| Crystal | Symmetry | Method | Result | observed |
|---|---|---|---|---|
| CaCuTi(PO4)3 | R3c | r²SCAN | linear pressure coefficient of E_g 33.2 meV/GPa; computed bandgap volume deformation potential α_V -4.39 eV; computed logarithmic volume derivative of the minimum direct bandgap -4.51 eV; logarithmic derivative of the magnetic moment with respect to volume -0.30; K 132 GPa | - |
| Sr2AlSbSe5 | Cmc2_1 | r2SCAN+rVV10 | linear pressure coefficient of E_g -24.3 meV/GPa; computed bandgap volume deformation potential α_V 1.08 eV; computed logarithmic volume derivative of the minimum direct bandgap 0.06 eV; K 44.3 GPa | - |
| C11H17NO3 | P1 | r2SCAN+rVV10 | linear pressure coefficient of E_g -69.2 meV/GPa; computed bandgap volume deformation potential α_V 0.75 eV; computed logarithmic volume derivative of the minimum direct bandgap 0.76 eV; K 10.8 GPa | - |
| KCa7Si3O12F3 | P31c | r²SCAN | linear pressure coefficient of E_g 58.3 meV/GPa; computed bandgap volume deformation potential α_V -5.37 eV; computed logarithmic volume derivative of the minimum direct bandgap -5.81 eV; K 92.1 GPa | - |
| CuAuS | Cmcm | r²SCAN | linear pressure coefficient of E_g -5.4 meV/GPa; computed bandgap volume deformation potential α_V 0.37 eV; computed logarithmic volume derivative of the minimum direct bandgap 0.12 eV; K 67.5 GPa | - |
| AgSbS | Pnma | r2SCAN+rVV10 | linear pressure coefficient of E_g -58.4 meV/GPa; computed bandgap volume deformation potential α_V 2.92 eV; computed logarithmic volume derivative of the minimum direct bandgap 0.67 eV; K 49.9 GPa | - |
| C3H7N3O5 | C2/c | r2SCAN+rVV10 | linear pressure coefficient of E_g -46.4 meV/GPa; computed bandgap volume deformation potential α_V 0.90 eV; computed logarithmic volume derivative of the minimum direct bandgap 0.83 eV; K 19.4 GPa | - |
| ScHfWO6 | P4_2nm | r2SCAN+U | linear pressure coefficient of E_g -5.0 meV/GPa; computed bandgap volume deformation potential α_V 1.10 eV; computed logarithmic volume derivative of the minimum direct bandgap 1.12 eV; logarithmic derivative of the magnetic moment with respect to volume 0.25; K 220 GPa | - |
| RbTa(PO4)2 | C2/m | r²SCAN | linear pressure coefficient of E_g 20.5 meV/GPa; computed bandgap volume deformation potential α_V -0.49 eV; K 23.7 GPa | - |
| AgFeCr2O8 | P-3m1 | r2SCAN+U | linear pressure coefficient of E_g -64.7 meV/GPa; computed bandgap volume deformation potential α_V 3.84 eV; computed logarithmic volume derivative of the minimum direct bandgap 4.45 eV; logarithmic derivative of the magnetic moment with respect to volume 0.00; K 59.4 GPa | - |
| Cs3AgO2 | Pnnm | r2SCAN+rVV10 | linear pressure coefficient of E_g -31.7 meV/GPa; computed bandgap volume deformation potential α_V 0.77 eV; computed logarithmic volume derivative of the minimum direct bandgap 0.77 eV; K 24.2 GPa | - |
| LuAG | Ia-3d | r²SCAN | linear pressure coefficient of E_g -5.0 meV/GPa; computed bandgap volume deformation potential α_V 0.98 eV; computed logarithmic volume derivative of the minimum direct bandgap 0.27 eV; K 194 GPa | bulk modulus 189 GPa (single crystal, from single-crystal elastic constants) |